First-principles data

When MgIn2SiP4 (I-42m) is calculated with r2SCAN meta-GGA, the net spin moment is 0.0 μ_B/atom.
We ran Ziman's formula (on r²SCAN's electron-phonon coupling, with PBEsol's spin-orbit correction) on Zr₂SnGeTe₂ (P4/nmm) (spin-orbit: if heavy) and found that its relative increase in electron-phonon resistivity with temperature at 300 K in r²SCAN (spin-orbit correction included, if any) is 0.358 % per K.
When Pr₂AlGe₄ (Pnma) (wavelength: 633, thickness: 10) is calculated with DFT (PBEsol), the CIELAB yellow-blue coordinate b* is 2, the C* (CIE L*C*h) is 2, the total solar absorptance of a smooth, flat surface is 37 %, the T_vis (daylight, 10 nm thick film) is 19 %, the hyperbolic bandwidth is 0.00 eV and the difference in reflectivity between polarization directions at a wavelength of 633 nm is 3 points.
When HfVSi (P4/nmm) is calculated with r2SCAN meta-GGA, the spin polarization of the current (negative for minority spin) is 0.00 %, the minimum plasma frequency over all directions is 2.83 eV, the max. eigenvalue of the ω_p tensor is 4.23 eV, the product of bulk resistivity and electron mean free path is 16.9 10⁻¹⁶ Ω m², the best-axis ρλ product is 13.9 10⁻¹⁶ Ω m² and the ρ_0λ along the worst transport axis is 29.4 10⁻¹⁶ Ω m².
We ran r2SCAN meta-GGA on Ca5P8 (C2/m) and found that its net spin moment is 0.0 μ_B/atom.
When the (001) surface of Sc5SiSe4 (I4/m) is calculated with r2SCAN meta-GGA, the workfunction is 3.1 eV.
When Ag₃Au₂Sb (P-62m) is calculated with r²SCAN+rVV10, the bulk modulus is 112 GPa.
When ZnCo2O4 (Fd-3m) is calculated with r²SCAN, at 300 K with vibrations, the mean atomic volume at T = 300 K (r²SCAN, lattice vibrations included) is 9.44 Å^3/atom.
We ran DFT (PBEsol) on Zr2ReCN (P4/nmm) and found that its shear modulus is 170 GPa and its elastic modulus (E) is 423 GPa.
We ran r2SCAN meta-GGA on the (110) face of NbGa₂Al (I4/mmm) and found that its surface energy γ is 1.6 J m⁻².
When Ba3LaAlGeO8 (P21/m) is calculated with HSE06 hybrid DFT, the calculated band gap is 5.6 eV.
When the (112) face of MgPdAs (I4/mmm) is calculated with DFT (PBEsol), the surface energy γ is 0.9 J m⁻².
When Ta₉WGa₆C₂ (P312) is calculated with r2SCAN meta-GGA, the cell volume per atom is 15 Å^3/atom.
We ran r²SCAN+rVV10 on Be₅ZnAs₂Se₃ (C222₁) and found that its shear modulus is 53 GPa and its elastic modulus (E) is 130 GPa.
When the (101) face of Pd₂AgHg (P4/mmm) is calculated with r2SCAN meta-GGA, the surface energy γ is 1.2 J m⁻².
When As4S6 (Fd-3m) is calculated with r²SCAN+rVV10, the mass density is 2.56 g/cm^3 and the atomization energy per atom is 3.14 eV/atom. Measurements on As4S6 (orpiment, P21/c) find a density of 3.49 g/cm³ (specific gravity). Measurements on As4S6 (phase not stated) find a cohesive energy of 3.32 eV per atom (heats of formation).
When the (10-11) face of ThAu₂Sn (P6₃/mmc) is calculated with r2SCAN meta-GGA, the workfunction is 3.6 eV.
When Cs₆GaSb₃ (P2₁/m) is calculated with HSE06+D3, the cell volume per atom is 41 Å^3/atom. In the lab, Cs6GaSb3 (P21/m) shows a volume of 44.01 Å³/atom (diffraction).
When YPd₂Ga₃ (P6/mmm) is calculated with r2SCAN meta-GGA, the mass density is 8.19 g/cm^3, the E_hull (compound itself excluded from the hull) is 7 meV/atom, the atomization energy per atom is 4.26 eV/atom and the DOS at the Fermi level is 0.32 per eV per atom.
When B1 scandium monoselenide is calculated with r2SCAN meta-GGA, the shear modulus is 45 GPa and the elastic modulus (E) is 116 GPa.
We ran PBEsol, with the gap widened to HSE06's on NaB3C (Pnma) (carriers: electrons) and found that its high-frequency dielectric constant with the band gap corrected to the HSE06 value is 6.4 and its static permittivity ε_s (HSE06-corrected band gap) is 8.4.
We ran Boltzmann equation in PET-MAD, on a structure that the potential relaxed and DFT didn't, with Cu's mass set to 107.9 on CuBe2AlO4 (P-3m1) (temperature: 300, mass of: Cu, mass: 107.9) and found that its average κ_L at 300 K (MLIP, BTE, one element's mass modified) is 76.25 W m⁻¹ K⁻¹, its lattice thermal conductivity along the most conductive direction at 300 K from the Boltzmann transport equation (machine-learned potential, atomic mass of one element changed) is 95.46 W m⁻¹ K⁻¹, its lattice thermal conductivity along the least conductive direction at 300 K (BTE, machine-learned potential, atomic mass of one element changed) is 37.84 W m⁻¹ K⁻¹, its ratio of maximum to minimum directional lattice thermal conductivity at 300 K from the Boltzmann transport equation with a machine learning potential and a modified atomic mass for one element is 2.52, its directionally averaged lattice thermal conductivity of the isotopically pure crystal at 300 K from the Boltzmann transport equation using a machine-learned interatomic potential, with a modified mass for one element is 78.18 W m⁻¹ K⁻¹ and its mean relative phonon linewidth at 300 K (BTE, machine-learning potential, one element's mass changed) is 0.50 %.
When CaCu₄P₂ (Cmmm) is calculated with r2SCAN meta-GGA, the net spin moment is 0.0 μ_B/atom.
We ran r²SCAN+D4 on Ge2SeS (P21/m) and found that its bulk modulus is 27 GPa.
When LuZnF₅ (C2/c) is calculated with r2SCAN meta-GGA, the E_form is -3.5 eV/atom.
When the (01-15) face of CdGe₈S (R3m) is calculated with r2SCAN meta-GGA (remark: may be polar), the surface energy γ is 1.0 J m⁻².
We ran r2SCAN meta-GGA on MoB₃As₅ (P3m1) and found that its E_hull (compound itself excluded from the hull) is 57 meV/atom.
We ran r²SCAN+rVV10 on the (110) face of ordered In₀.₈₇₅Al₀.₁₂₅P (F-43m) and found that its surface energy γ is 0.9 J m⁻².
When NaNi3O6 (C2/m) (temperature: 300) is calculated with r²SCAN+U, the Γ_4ph/Γ_total of heat-carrying phonons at 300 K (r2SCAN+U, BTE) is 8.8 % and the MFP above which phonons contribute half of κ_L at 300 K from the Boltzmann transport equation with r²SCAN+U is 20.3 nm.
We ran r2SCAN meta-GGA on Ta₅CuGe₂ (I4/mcm) and found that its mass density is 14.15 g/cm^3, its E_hull (compound itself excluded from the hull) is 80 meV/atom, its atomization energy per atom is 6.67 eV/atom and its DOS at the Fermi level is 0.57 per eV per atom.
We ran r²SCAN+rVV10 on ZnNb₄Se₈ (F-43m) and found that its bulk modulus is 80 GPa.
When RuGaAl (I4mm) is calculated with r²SCAN, with independent particles, the extinction coefficient k of the film at 365 nm is 2.51 and the film refractive index at 365 nm is 3.77.